With PBEsol, we obtain for ordered Cd0.5Zn0.5Se [P3m1] (ε = -3% along [1-100], all other strain components zero) an energy relative to the unstrained cell of 6.436 meV/atom and a uniaxial stress, positive in tension of -2.520 GPa.
Calculations on CeMg [Pm-3m] (uniaxial [001] strain of +1.6%) with PBEsol (remark: doubtful) yield a density of states within about 0.2 eV of the Fermi level of 3.882 states/eV per atom.
Calculations on AgCu7O4 [C2/m] with PBEsol yield a volume of 13.1 Å³ per atom.
With LDA, we obtain for ordered PbGe0.5Sn0.5 [P-4m2] a volume of 33.4 Å³ per atom.
Calculations on TiNiSi2 [P4/mmm] with PBEsol yield a bulk modulus of 170 GPa.
Calculations on SrSnS3 [R3m] (under 3 GPa pressure) with PBE yield a change in volume of -5.399 %.
Experiment gives GaP0.5As0.5 (alloy, F-43m) a smallest direct gap of 2.04 eV (polycrystal, 1e+17 carriers per cm³, 300 K, electroreflectance). With HSE06@PBE, we obtain for Ga2PAs [P-4m2] (+1% biaxial strain in the (100) plane, other dimensions held) a calculated smallest direct gap of 1.738 eV.
With PBEsol+D3(BJ), we obtain for H2TeO4 [P212121] (under biaxial strain of -0.75% in the (001) plane) a calculated band gap of 1.71 eV.
Calculations on LaYNb2O8 [C2] (uniaxial [010] strain of -0.5%) with r2SCAN+rVV10 yield a volume of 12.9 Å³ per atom.
With rev-vdW-DF2, we obtain for SnMoSe4 [P-6m2] (under biaxial strain of +2.25% in the (0001) plane) a lattice constant a of 3.599 Å, a lattice constant c of 12.55 Å, a density of 6.257 g/cm³, a mean distance to the nearest neighbour of 2.671 Å, a shortest distance from Mo to its first shell of neighbours of 2.612 Å and a longest distance from Mo to its first shell of neighbours of 2.612 Å.
With PBEsol+D3, we obtain for Ga2AlInSb4 [Pmm2] (uniaxial [010] strain of +4.5%) a calculated band gap of 0.00 eV.
Calculations on ordered Ge0.75Sn0.25 [P-4m2] with PET-MAD-S 1.6 (machine-learned potential) yield a formation energy of 0.04 eV per atom.
In experiments on unstrained CuMnSb (F-43m), the ordered moment is 3.8 μB (single crystal, for Mn, single-crystal neutron diffraction at low temperature). Calculations on CuMnSb [I-4m2] (uniaxial [001] strain of -1%) with PBE yield a density of states within about 0.4 eV of the Fermi level of 0.391 states/eV per atom and a largest spin moment on one atom of 3.729 μB.
With r2SCAN, we obtain for CuRh2O4 [Fd-3m] a net magnetic moment of 0.14 μB per atom.
With LDA, we obtain for MnZnTe2 [R3m] (remark: not the ground state) a formation energy of -0.14 eV per atom.
With PBE+U, we obtain for EuFe4Ga4Al4 [I4/mmm] a lattice constant a of 8.846 Å and a lattice constant c of 5.014 Å.
Calculations on MnFePtNi [P4mm] (under biaxial strain of -1.5% in the (100) plane) with MACE-MPA-0 (machine-learned potential) yield an energy relative to the unstrained cell of 6.331 meV/atom and a mean in-plane stress, positive in tension of -5.050 GPa.
As measured, ZnS (phase not stated) has a formation enthalpy of -1.068 eV/atom (298 K). With MACE-MPA-0 (machine-learned potential), we obtain for ZnS [P63/mmc] a formation energy of -0.50 eV per atom.
Calculations on an isolated sheet of WMoS2Te2 (+1% in-plane biaxial strain) with PBEsol yield a mean electron effective mass of 0.45 electron masses.
With PW91, we obtain for rock-salt ZnTe a density of states within about 0.2 eV of the Fermi level of 0.511 states/eV per atom and a mean Fermi velocity of 6.214 10⁵ m/s.
With PBEsol, we obtain for AuCuHg2Si2 [F222] a density of states within about 0.2 eV of the Fermi level of 0.362 states/eV per atom.
Experimentally, Ta (Im-3m) has a volume of 18.06 Å³/atom (diffraction). With PBE, we obtain for α-Ta a volume of 18.3 Å³ per atom.
Calculations on LiCaMg2 [P4/mmm] (+3.6% biaxial strain in the (001) plane) with PBEsol (remark: without LO-TO splitting) yield a highest zone-center phonon frequency of 298 cm⁻¹.
With HSE06, we obtain for ScBi2FeO6 [R3] (under biaxial strain of +2% in the (0001) plane) a largest spin moment on one atom of 4.202 μB.